Calculated properties

ScTi2Ga4 [I4/mmm]; DFT (r2SCAN); volume per atom 16.8 Å^3/atom
silver hexafluorophosphate (AgPF6) [No. 166]; r²SCAN+rVV10; volume per atom 11.4 Å^3/atom
ordered Cs0.5Na0.5NH2 [No. 154]; DFT (r2SCAN); volume per atom 14.3 Å^3/atom
Mn3Mg2O8 [No. 186]; r²SCAN+U; volume per atom 10.2 Å^3/atom
Fr6Zn2O5 [Cm]; r²SCAN+rVV10; volume per atom 26.8 Å^3/atom
RhMn2N [No. 160]; DFT (r2SCAN); volume per atom 11.5 Å^3/atom
KNpF6 [R-3m]; r²SCAN+U; volume per atom 26.1 Å^3/atom
GdKCs2F6 [No. 87]; DFT (r2SCAN); volume per atom 21.4 Å^3/atom
Cs2PbCu2Br6 [C2/m]; r²SCAN+rVV10; volume per atom 34.2 Å^3/atom
Gd4C2Cl3 [Pnma]; DFT (r2SCAN); volume per atom 21.7 Å^3/atom
PuGaNa2Br6 [No. 146]; r²SCAN+rVV10; volume per atom 31.8 Å^3/atom
LiGa2NbO6 [C2/c]; DFT (r2SCAN); volume per atom 11.3 Å^3/atom
Ba4Ag2Ga [R-3m]; DFT (r2SCAN); volume per atom 38.9 Å^3/atom
MgCrZn4 [F-43m]; DFT (r2SCAN); volume per atom 15.2 Å^3/atom
CsInI4 [P21/c]; r²SCAN+rVV10; volume per atom 45.8 Å^3/atom [experiment: volume = 47.41 Å³/atom (diffraction)]
InZnAuLa [No. 216]; DFT (r2SCAN); volume per atom 22.7 Å^3/atom
quadruple perovskite Mn4Cu3TmO12; r²SCAN+U; volume per atom 9.5 Å^3/atom
La2Pd3Al [P63/mmc]; DFT (r2SCAN); volume per atom 20.2 Å^3/atom
TiMnSi2 [Immm]; DFT (r2SCAN); volume per atom 13.1 Å^3/atom
TiPu2Rb2S6 [No. 12]; r²SCAN+rVV10; volume per atom 27.9 Å^3/atom
AuAgCs2H6 [No. 139]; DFT (r2SCAN); volume per atom 18.8 Å^3/atom
ZnYLa2S5 [No. 36]; DFT (r2SCAN); volume per atom 22.5 Å^3/atom
CoAcSr2O5 [No. 140]; r²SCAN+U; volume per atom 14.7 Å^3/atom
Hg3TlSe2 [No. 12]; r²SCAN+rVV10; volume per atom 27.5 Å^3/atom